Calculated properties

[DFT (r2SCAN)] SnHfS2Te2 (Cm), neutral Sn vacancy defect (next to 2 S and 4 Te), 36-atom cell (remark: doubtful: the average over energy may be far from the value at the Fermi level itself, and can even change the other way): density of states within about 0.4 eV of the Fermi level = 0.213 states/eV per atom
[MACE-MPA-0 (machine-learned potential)] GaSc3O (Cmcm): volume = 16.9 Å³ per atom
[PET-MAD-S 1.6 (machine-learned potential)] AuCaAs (P31m), substitutional S on the As site (next to 3 Au and 6 Ca), 1 in 9: substitution energy = -0.97 eV
[DFT (PBEsol)] GaIn2Sc2N5 (Immm), (010) slab, 9.1 Å film: surface energy = 0.97 J/m²
[r²SCAN+SOC] V2Ta2C3 (C2/m), (001) slab, 5.0 Å film (remark: doubtful: it includes the strain energy of another functional's geometry): surface energy = 2.42 J/m²
[DFT (r2SCAN)] Sr2PdCuAs2 (P-6m2), neutral As-on-Cu antisite, 24-atom cell: mean outward shift of the defect site's first shell of neighbours = 0.232 Å, largest shift of a host atom = 0.232 Å
[PET-OMat-S (machine-learned potential)] GaK (Pnma), neutral H at an interstitial site, 32-atom cell, Ga-rich: formation energy = 0.01 eV
[hybrid DFT (HSE06)] Rh5MoV4 (P4/mmm): density of states within about 0.4 eV of the Fermi level = 0.746 states/eV per atom, shear modulus (Hill average) = 106.5 GPa, Young's modulus (Hill average) = 283.1 GPa, elastic constant C11 = 469.6 GPa, elastic constant C12 = 168.8 GPa, elastic constant C13 = 188.7 GPa
[vdW-DF2] CaGa4O7 (C2/c), Cu substituting for Ga (site 2 of 2), 1 in 8: net spin moment of the cell = 2 μB, largest spin moment on one atom = 0.875 μB
[GAM] Zr4CN3 (P-1), Cl substituting for C, 1 in 4 (remark: doubtful: it includes the strain energy of another functional's geometry): substitution energy = 1.39 eV
[PET-OMAD-S (machine-learned potential)] Al2AgLiSe4 (I-4): elastic constant C44 = 23.69 GPa, Poisson's ratio (Hill average) = 0.335, longitudinal speed of sound in a polycrystal = 4.052 km/s, transverse speed of sound in a polycrystal = 2.020 km/s, elastic Debye temperature = 235.8 K
[DFT (r2SCAN)] Mg3Ga2Al (Ibam): density of states within about 0.4 eV of the Fermi level = 0.295 states/eV per atom
[optB88-vdW] Zn4Rh2Mg3 (C2/m), (001) slab, 7.7 Å film: density of states within about 0.2 eV of the Fermi level = 0.393 states/eV per atom
[hybrid DFT (HSE06)] TiSn2O4 (P42/mbc), substitutional As on the Sn site, 1 in 8 (remark: doubtful: a hybrid seldom loses a moment, so this one has probably kept a false state from its start): calculated widest gap near the Fermi level = 0.605 eV, calculated gap between filled and empty levels = 0.000 eV, net spin moment of the cell = 0.000 μB, largest spin moment on one atom = 0.190 μB; vs experimental value: undoped TiSn2O4 (P42/mbc): band gap = 1.5 eV (powder, surface photovoltage spectroscopy)
[DFT (PBEsol)] NiCuK2F6 (I4/mmm), substitutional Ca on the K site, 1 in 6: lattice constant a = 5.662 Å, lattice constant c = 8.002 Å, mean distance from the doped site to its 12 nearest neighbours = 2.726 Å, change in volume per atom = 0.958 %
[TM] RhHfSi (Pnma): volume = 15.4 Å³ per atom